First-principles data

crystal; space group; functional; volume per atom [A^3/atom]; observed
Li2NiO2; P-3m1; HSE06; 8.3; Li2NiO2 (Immm): volume 9.39 Å³/atom (diffraction)